| crystal | space group | case | experimental value | theory | remark | volume per atom [Å3/atom] |
|---|---|---|---|---|---|---|
| Co4GaAlSn2 | Pmmm | - | - | HSE12s | doubtful | 16.9 |
| CsKSbH | P3m1, trigonal | - | - | B1WC | - | 36.5 |
| Al2O3 | R3m, rhombohedral | - | Al2O3 (R-3c): volume 8.49 Å³/atom (298 K, diffraction) | TM | - | 9.1 |
| Mg3ZnO4 | Cmmm, orthorhombic | (001)-plane biaxial strain: -2% | - | r2SCAN | - | 9.1 |
| In3Ga5Se5S3 | P3m1 | +0.75% biaxial strain in the (0001) plane | - | LDA | - | 24.1 |
| Ti3Mn | Immm, orthorhombic | at p = 6 GPa | - | LDA | - | 13.7 |
| NaYAs2O7 | C2 | -2% uniaxial strain along [100] | - | PBEsol | - | 14.3 |
| TaWRu | Amm2 | - | - | r²SCAN+SOC | - | 15.8 |
| CuPt-ordered InAlP2 | R3m, rhombohedral | at p = 4 GPa | - | r²SCAN+rVV10 | - | 21.8 |
| Bi2O2Se | I4/mmm, tetragonal | -1% uniaxial deformation along [100] | unstrained Bi2O2Se (I4/mmm): volume 18.49 Å³/atom (diffraction) | AM05 | - | 18.2 |
| AlIn3SnO8 | Cm | - | - | PBEsol | - | 13.6 |
| Pt3TeO2Se3 | Cm, monoclinic | - | - | r²SCAN+rVV10 | - | 19.1 |
| GaSbSeTe2 | C2/m, monoclinic | - | - | r²SCAN+rVV10 | - | 30.9 |
| In2Ga3AsBi4 | R3m, rhombohedral | - | - | PET-OMat-S+D3(BJ) (machine-learned potential) | - | 32.7 |
| Zn3SeS2 | Cc | - | - | LDA | - | 19.7 |
| Pb3Sn3S2Se4 | P-3m1, trigonal | +1.5% uniaxial deformation along [1-100] | - | SG4 | - | 26.3 |
| In5AlAs2Sb4 | P3m1 | +2% biaxial strain in the (0001) plane | - | r2SCAN | - | 32.9 |
| PdAl4Si | R-3m, rhombohedral | - | - | r2SCAN | - | 17.5 |
| Al3GaN2PAs | Cm, monoclinic | - | - | r2SCAN | - | 15.4 |
| CdZn2S3 | I-4m2, tetragonal | (001)-plane biaxial strain: -1.5% | - | PBEsol | - | 20.7 |
| stannite-type Cu2CdSnTe4 | - | - | - | LDA | - | 28.7 |
| BaPdNiAl | R3m, rhombohedral | - | - | HSE06 | - | 22.6 |
| KAgZrF6 | P312 | at 20 GPa | - | r²SCAN+rVV10 | - | 12.4 |
| MoSi2-type Ti2Pd | - | - | volume 16.00 Å³/atom (diffraction) | LDA | - | 15.1 |
| Tl2PdHgCl6 | C2/m | - | - | r2SCAN | - | 29.0 |
| Zr3IrRhNiAl3 | P-6 | - | - | TPSS | - | 16.7 |
| TiCr2 | Fd-3m, cubic | (001)-plane biaxial strain: +3% | unstrained TiCr2 (P63/mmc): volume 14.05 Å³/atom (diffraction) | PBEsol | - | 13.3 |
| TiCu4Al3 | I4/mmm, tetragonal | - | - | r²SCAN+SOC | - | 13.2 |
| cubic BaNbO3 | - | at p = 10 GPa | BaNbO3 (Pm-3m) at ambient pressure: volume 13.18 Å³/atom (diffraction) | rMS-RPBEl | - | 13.3 |
| Mg5In | P-62m, hexagonal | - | - | r2SCAN | - | 22.5 |
| La2InSi2 | Immm, orthorhombic | - | - | PBEsol | - | 24.2 |
| La2ZnSi | Amm2, orthorhombic | - | - | BEEF-vdW | - | 26.8 |